Calculated properties

- plutonium monosilicide [Pnma, orthorhombic]: r²SCAN-L magnetic moment per atom 2.86 μB per atom; vs experimental value: saturation moment per atom 0.165 μB (saturation magnetisation)
- Ba1 Mn4 P4 Y1 [P4/mmm, tetragonal], 1.5 GPa: r2SCAN magnetic moment per atom 0.80 μB per atom
- Cl2 Cr1 F1 [Immm, orthorhombic], under biaxial strain of +1% in the (001) plane: SCAN magnetic moment per atom 0.75 μB per atom
- T-phase BFO, +2.4% [110] uniaxial strain: rev-vdW-DF2 magnetic moment per atom 0.00 μB per atom; vs experimental value: BiFeO3 (perovskite): saturation moment per atom 0.01 μB (in a saturating field, 5 K, weak ferromagnetism of canted antiferromagnet, epitaxial film, SQUID magnetometry)
- Al2 Co1 Mn1 Pd2 Ti2 [P-4m2, tetragonal]: N12 (remark: doubtful) magnetic moment per atom 0.04 μB per atom
- CoPd2Zn [P4mm], +1.5% biaxial strain in the (001) plane, other dimensions held: PBEsol magnetic moment per atom 0.45 μB per atom
- Ni2 Si4 V1 Zr1 [P4mm, tetragonal]: HSE06 magnetic moment per atom 0.18 μB per atom
- Ni1 Pd2 Rh7 [C2, monoclinic], under biaxial strain of -0.8% in the (001) plane: PBEsol magnetic moment per atom 0.03 μB per atom
- Ag2 Ga1 Mn1 Se4 [C2, monoclinic]: TM magnetic moment per atom 0.50 μB per atom
- MnCo2Zn3 [Cmmm]: r2SCAN magnetic moment per atom 1.03 μB per atom
- Al2 Co3 Cu1 [P3m1, trigonal]: r2SCAN magnetic moment per atom 0.80 μB per atom
- Ag2 Cu4 Ni1 [R3m, rhombohedral]: r2SCAN magnetic moment per atom 0.06 μB per atom
- Co2 Fe1 Pd2 [I4mm, tetragonal]: mBEEF (remark: doubtful: it relaxed to a cell whose proportions differ from the given one's by over 8%) magnetic moment per atom 1.49 μB per atom
- B2 Ni1 Ta1 [Pnma, orthorhombic]: PBE magnetic moment per atom 0.00 μB per atom
- FePt6Ni [P4/mmm], +2% biaxial strain in the (001) plane, other dimensions held: WC magnetic moment per atom 0.62 μB per atom
- Fe3 In1 Pt4 [Pmmm, orthorhombic]: rMGGAC (remark: doubtful) magnetic moment per atom 0.38 μB per atom
- Rb4IrS4 [C2/m], on the lattice of Cs4IrS4: vdW-DF-cx magnetic moment per atom 0.31 μB per atom
- Co1 Cr1 Rh1 Se4 [Cm, monoclinic]: r2SCAN magnetic moment per atom 0.58 μB per atom
- Co1 Cu5 Pt1 [R3m, rhombohedral], +2.4% biaxial strain in (0001), no Poisson relaxation: r2SCAN magnetic moment per atom 0.26 μB per atom
- Ag2 Bi2 Cu1 Fe1 O8 [P-4, tetragonal]: AM05 magnetic moment per atom 0.23 μB per atom
- Co3 Fe1 Zn4 [P4/mmm, tetragonal]: PBEsol magnetic moment per atom 0.69 μB per atom
- La1 O6 Ru2 Sc1 [R3, rhombohedral]: LDA magnetic moment per atom 0.14 μB per atom
- Co7 Ge3 Si1 [P-6m2, hexagonal]: r2SCAN magnetic moment per atom 0.54 μB per atom
- Rb2KCrI6 [P-3m1]: r²SCAN0 magnetic moment per atom 0.30 μB per atom